Simulation summary

1. Pr$_3$IrO$_7$ (space group #63): r2SCAN (remark: has imaginary modes; without LO-TO splitting) top zone-centre optical mode 668 cm-1
2. B20 RuGe: r2SCAN (remark: without LO-TO splitting) top zone-centre optical mode 298 cm-1
3. Ba6PtO5 (space group C2/m): r2SCAN (remark: has imaginary modes; without LO-TO splitting) top zone-centre optical mode 334 cm-1
4. La$_3$YS$_6$ (space group #148): r2SCAN+rVV10 (remark: without LO-TO splitting) top zone-centre optical mode 330 cm-1
5. La$_6$Ni$_6$P$_{17}$ (space group #217): r2SCAN (remark: without LO-TO splitting) top zone-centre optical mode 425 cm-1
6. SrLaMnWO$_6$ (space group #82): r2SCAN+U (remark: has imaginary modes; without LO-TO splitting) top zone-centre optical mode 803 cm-1
7. beta-hafnium molybdate: r2SCAN (remark: without LO-TO splitting) top zone-centre optical mode 1026 cm-1
8. PdSe (palladium(II) selenide) (space group #135): r2SCAN (remark: without LO-TO splitting) top zone-centre optical mode 265 cm-1
9. chalcopyrite CdGeAs2 (space group I-42d): r2SCAN+rVV10 (remark: without LO-TO splitting) top zone-centre optical mode 266 cm-1; vs observed: highest zone-centre phonon 274 cm⁻¹ (at room temperature, by Raman scattering, on a slice of an ingot)
10. NiMnV$_2$O$_7$ (space group #5): r2SCAN+U (remark: without LO-TO splitting) top zone-centre optical mode 904 cm-1
11. Cu2BeGeTe4 (space group I-4): r2SCAN+rVV10 (remark: without LO-TO splitting) top zone-centre optical mode 446 cm-1
12. Sb$_2$P$_4$O$_{13}$ (space group #15): r2SCAN+rVV10 (remark: has imaginary modes; without LO-TO splitting) top zone-centre optical mode 1258 cm-1
13. Cs3LaI6 (space group P42/m): r2SCAN+rVV10 (remark: without LO-TO splitting) top zone-centre optical mode 145 cm-1
14. Ta$_2$TeO$_8$ (space group #12): r2SCAN (remark: has imaginary modes; without LO-TO splitting) top zone-centre optical mode 967 cm-1
15. TaCrP (space group Pnma): r2SCAN (remark: without LO-TO splitting) top zone-centre optical mode 424 cm-1
16. Ba$_2$Sr(AsO$_4$)$_2$ (space group #166): r2SCAN (remark: has imaginary modes; without LO-TO splitting) top zone-centre optical mode 874 cm-1
17. D024 HfPt$_3$: r2SCAN (remark: without LO-TO splitting) top zone-centre optical mode 183 cm-1
18. MnInTaO6 (space group P42nm): r2SCAN+U (remark: without LO-TO splitting) top zone-centre optical mode 823 cm-1
19. Al2Te5 (space group C2/m): r2SCAN+rVV10 (remark: without LO-TO splitting) top zone-centre optical mode 380 cm-1
20. In$_3$VO$_6$ (space group #148): r2SCAN+U (remark: without LO-TO splitting) top zone-centre optical mode 663 cm-1
21. Cs$_5$SiP$_3$ (space group #62): r2SCAN+rVV10 (remark: without LO-TO splitting) top zone-centre optical mode 521 cm-1
22. ordered Ta$_{1.8}$Nb$_{0.2}$O$_5$ (space group #82): r2SCAN (remark: without LO-TO splitting) top zone-centre optical mode 1021 cm-1
23. BiAlSeCl$_4$ (space group #82): r2SCAN+rVV10 (remark: without LO-TO splitting) top zone-centre optical mode 520 cm-1
24. Al$_2$GeO (space group #122): r2SCAN (remark: has imaginary modes; without LO-TO splitting) top zone-centre optical mode 464 cm-1